First-principles data

CdZnSeTe(11-20) surface in No. 160, 8.8 Å film
functional: DFT-PBE
γ_surf: 0.25 J/m^2

Cs2HgO2(110) surface in No. 139, 12.8 Å film
functional: DFT-PBE
calculated band-gap energy: 2.11 eV

Na2SiO3 (sodium metasilicate) in No. 36
functional: DFT-PBE
E_f: -2.34 eV/atom
measured: formation enthalpy -1600 kJ/mol, or -2.7 eV/atom (298 K, Kubaschewski's thermochemical tables)

2H-WSSe, two-dimensional crystal, 3 layers
functional: PBE+D3(BJ)
remark: doubtful
ionization energy: 3.65 eV

Mn2AgAl in No. 123
functional: DFT (LDA)
remark: not the ground state
compression modulus: 134 GPa

ferroelectric orthorhombic hafnium oxide(100) surface, 10.5 Å film
functional: DFT-PBEsol
remark: doubtful: the cells may differ in a second way, such as a distortion that only some of them made, so their differences needn't come from the stated change
calculated band-gap energy: 4.13 eV
measured: bulk HfO2 (phase not stated): band gap 5.9 eV

Sb2OTe2 in C2/m, sheet, 2 layers
functional: SevenNet-0+D3(BJ) (machine-learned potential)
cleaving energy: 0.46 J/m^2

Ru2GeSi(100) surface in No. 4, 9.5 Å film
functional: DFT-PBEsol
avg. NN distance rNN: 2.432 Å
film thickness (nucleus to nucleus): 8.060 Å
minimum interatomic distance: 2.376 Å